Calculations on L12 Ni3Pt (uniaxial strain ∥ [110]: -1.5%) with r2SCAN meta-GGA yield an average volume per atom of 11.8 Å^3/atom.

With DFT (PBEsol), we obtain for monoclinic HfCu2Te3 (C2/m) (uniaxial strain ∥ [100]: -3.6%) an average volume per atom of 23.3 Å^3/atom. In the lab, unstrained HfCu2Te3 (C2/m) shows a volume of 24.42 Å³/atom (diffraction).

Calculations on monoclinic Al6Pt2Mo2Nb (Cm) with HSE06 hybrid DFT (remark: doubtful: this method may have relaxed the cell to another structure than the given one) yield an average volume per atom of 15.3 Å^3/atom.

Calculations on rhombohedral B3Al5As3P5 (R3m) with DFT (PBEsol) yield an average volume per atom of 17.8 Å^3/atom.

Calculations on orthorhombic CuK2C2O6 (Fdd2) (at a pressure of 6 GPa) with CHGNet 0.3.0 (machine-learned potential) yield an average volume per atom of 12.3 Å^3/atom. Experimentally, CuK2C2O6 (Fdd2) at ambient pressure has a volume of 14.11 Å³/atom (diffraction).

Calculations on ZnSc4As4S (R3m) (-1% uniaxial strain along [11-20]) with MACE-MPA-0+D3(BJ) (machine-learned potential) yield an average volume per atom of 26.7 Å^3/atom.

Calculations on monoclinic AlNiCl6 (C2/m) ((100) in-plane biaxial strain of +3%) with rev-vdW-DF2 yield an average volume per atom of 22.3 Å^3/atom.

With DFT (PBEsol), we obtain for Cr3Ge (Pm-3n) an average volume per atom of 11.7 Å^3/atom.